PBE gives SrPbNd4O8 (Amm2) a lattice constant a of 11.45 Å, a lattice constant b of 3.522 Å, a lattice constant c of 11.64 Å, a density of 7.074 g/cm³, a mean distance to the nearest neighbour of 2.361 Å and a shortest distance from Pb to its first shell of neighbours of 2.394 Å.
PBE gives Hg3S2Se (P3m1) (at 4 GPa) a lattice constant a of 4.199 Å, a lattice constant c of 10.32 Å, a density of 7.847 g/cm³, a mean distance to the nearest neighbour of 2.554 Å, a shortest distance from Hg to its first shell of neighbours of 2.525 Å and a longest distance from Hg to its first shell of neighbours of 2.645 Å.
PBE predicts that 1H-CaAlSi (P-6m2) (+1.5% equibiaxial strain in (0001)) has a lattice constant a of 4.268 Å, a lattice constant c of 4.342 Å, a density of 2.306 g/cm³, a mean distance to the nearest neighbour of 2.738 Å, a shortest distance from Ca to its first shell of neighbours of 3.284 Å and a longest distance from Ca to its first shell of neighbours of 3.284 Å. In experiments on unstrained CaAlSi (hexagonal 1H, flat AlSi planes, P-6m2), a = 4.196, c = 4.414 Å (single crystal, synchrotron x-ray and neutron diffraction).
PBEsol gives Mn3SSe2 (C2/m) (+1.5% equibiaxial strain in (010)) a lattice constant a of 6.450 Å, a lattice constant b of 10.97 Å, a lattice constant c of 3.721 Å, a density of 5.458 g/cm³, a mean distance to the nearest neighbour of 2.567 Å and a shortest distance from S to its first shell of neighbours of 2.507 Å.
PBE gives LiPt6Pd (P4/mmm) a lattice constant a of 3.912 Å, a lattice constant c of 7.866 Å, a density of 17.71 g/cm³, a mean distance to the nearest neighbour of 2.739 Å, a shortest distance from Li to its first shell of neighbours of 2.730 Å and a longest distance from Li to its first shell of neighbours of 2.766 Å.
PBEsol predicts that TaNbN (Cm) (-1.6% equibiaxial strain in (001)) has a lattice constant a of 5.177 Å, a lattice constant b of 8.968 Å, a lattice constant c of 5.004 Å, a density of 12.34 g/cm³, a mean distance to the nearest neighbour of 2.128 Å and a shortest distance from Ta to its first shell of neighbours of 2.120 Å.
PBE predicts that defect chalcopyrite HgIn2Se4 (-0.75% equibiaxial strain in (001)) has a lattice constant a of 5.973 Å, a lattice constant c of 11.90 Å, a density of 5.837 g/cm³, a mean distance to the nearest neighbour of 2.650 Å, a shortest distance from In to its first shell of neighbours of 2.638 Å and a longest distance from In to its first shell of neighbours of 2.644 Å. In experiments on unstrained HgIn2Se4 (defect chalcopyrite, I-4), a = 5.764, c = 11.8 Å (298 K) and the density is 6.3 g/cm³.
PBEsol gives TaHf2NbGe4 (Pmmm) a lattice constant a of 3.748 Å, a lattice constant b of 4.825 Å, a lattice constant c of 7.655 Å, a density of 11.05 g/cm³, a mean distance to the nearest neighbour of 2.662 Å and a shortest distance from Ge to its first shell of neighbours of 2.644 Å.
PBE predicts that MnFePd3Ni3 (Amm2) has a lattice constant a of 3.742 Å, a lattice constant b of 7.562 Å, a lattice constant c of 7.431 Å, a density of 9.573 g/cm³, a mean distance to the nearest neighbour of 2.587 Å and a shortest distance from Mn to its first shell of neighbours of 2.587 Å.
PBEsol gives Ta2InSnS4 (P-6m2) (-1.5% uniaxial strain along [0001]) a lattice constant a of 3.289 Å, a lattice constant c of 34.40 Å, a density of 7.457 g/cm³, a mean distance to the nearest neighbour of 2.524 Å, a shortest distance from Sn to its first shell of neighbours of 2.741 Å and a longest distance from Sn to its first shell of neighbours of 2.756 Å.
r2SCAN+D3(BJ) predicts that Hf2TiS3Se3 (Cm) has a lattice constant a of 18.81 Å, a lattice constant b of 3.620 Å, a lattice constant c of 5.992 Å, a density of 6.007 g/cm³, a mean distance to the nearest neighbour of 2.523 Å and a β of the conventional cell of 90.39 °.
PBE predicts that ordered InP0.5As0.5 (Pmn21) ([100] axis strained uniaxially by -1%) has a lattice constant a of 4.240 Å, a lattice constant b of 8.586 Å, a lattice constant c of 6.083 Å, a density of 5.031 g/cm³, a mean distance to the nearest neighbour of 2.597 Å and a shortest distance from In to its first shell of neighbours of 2.578 Å.
PBE predicts that Mn2CuAuIn8 (P422) ([110] axis strained uniaxially by -2%) has a lattice constant a of 6.717 Å, a lattice constant c of 5.646 Å, a density of 8.405 g/cm³, a mean distance to the nearest neighbour of 2.821 Å, a shortest distance from Mn to its first shell of neighbours of 2.823 Å and a longest distance from Mn to its first shell of neighbours of 2.928 Å.
PBE predicts that CsPbCl2Br perovskite (P4/mmm) has a lattice constant a of 5.735 Å, a lattice constant c of 6.033 Å, a density of 4.109 g/cm³, a mean distance to the nearest neighbour of 3.135 Å, a shortest distance from Cs to its first shell of neighbours of 4.055 Å and a longest distance from Cs to its first shell of neighbours of 4.162 Å.
PBEsol gives KLaTi2O6 (Amm2) ([100] axis strained uniaxially by +1%) a lattice constant a of 7.882 Å, a lattice constant b of 5.480 Å, a lattice constant c of 5.480 Å, a density of 5.187 g/cm³, a mean distance to the nearest neighbour of 2.090 Å and a shortest distance from K to its first shell of neighbours of 2.734 Å.
PBE gives Si8C7Ge (Pm) a lattice constant a of 7.659 Å, a lattice constant b of 3.149 Å, a lattice constant c of 7.668 Å, a density of 3.429 g/cm³, a mean distance to the nearest neighbour of 1.924 Å and a β of the conventional cell of 92.91 °.
PBE predicts that DyMnZn4 (Pmma) has a lattice constant a of 7.596 Å, a lattice constant b of 3.980 Å and a lattice constant c of 6.988 Å.
PBEsol gives In3GaN3As (P3m1) (+2% equibiaxial strain in (11-20)) a lattice constant a of 3.605 Å, a lattice constant c of 12.55 Å, a density of 6.374 g/cm³, a mean distance to the nearest neighbour of 2.194 Å, a shortest distance from N to its first shell of neighbours of 2.089 Å and a longest distance from N to its first shell of neighbours of 2.232 Å.
PBEsol gives breithauptite (NiSb) a lattice constant a of 3.914 Å, a lattice constant c of 5.078 Å, a density of 8.896 g/cm³, a mean distance to the nearest neighbour of 2.565 Å and a shortest distance from Ni to another atom of 2.539 Å. Measurements on it find a = 3.942, c = 5.155 Å (breithauptite, niccolite type, 298 K, X-ray diffraction) and a density of 8.42 g/cm³ (breithauptite, natural mineral, minor Co and As).
PBE+U gives Cs4VO4 (C2/c) a lattice constant a of 7.362 Å, a lattice constant b of 13.35 Å, a lattice constant c of 9.919 Å and a β of the conventional cell of 107.1 °.
PBE gives HfIr2NiSi4 (Pm) (+1.6% equibiaxial strain in (010)) a lattice constant a of 5.087 Å, a lattice constant b of 3.701 Å, a lattice constant c of 6.473 Å, a density of 10.15 g/cm³, a mean distance to the nearest neighbour of 2.399 Å and a shortest distance from Hf to its first shell of neighbours of 2.671 Å.
r2SCAN predicts that Ti3Ta2Nb3C4 (P3m1) has a lattice constant a of 3.094 Å, a lattice constant c of 19.75 Å, a density of 8.443 g/cm³, a mean distance to the nearest neighbour of 2.165 Å, a shortest distance from Ta to its first shell of neighbours of 2.178 Å and a longest distance from Ta to its first shell of neighbours of 2.185 Å.
PBEsol gives NiAlF5 (C2/m) (+1.6% equibiaxial strain in (001)) a lattice constant a of 7.161 Å, a lattice constant b of 7.357 Å, a lattice constant c of 3.556 Å, a density of 3.689 g/cm³, a mean distance to the nearest neighbour of 1.821 Å and a shortest distance from Al to its first shell of neighbours of 1.778 Å.
PBEsol gives cubic K2TeCl6 (Fm-3m) (under an applied pressure of 2 GPa) a lattice constant a of 9.753 Å, a density of 2.997 g/cm³, a mean distance to the nearest neighbour of 2.721 Å, a shortest distance from Te to its first shell of neighbours of 2.513 Å, a longest distance from Te to its first shell of neighbours of 2.513 Å and a change in volume of -9.408 %. As measured, K2TeCl6 (K2PtCl6 type (J1_1), Fm-3m) at ambient pressure has a = 10.16 Å. As measured, K2TeCl6 (phase not stated) at ambient pressure has a density of 2.645 g/cm³.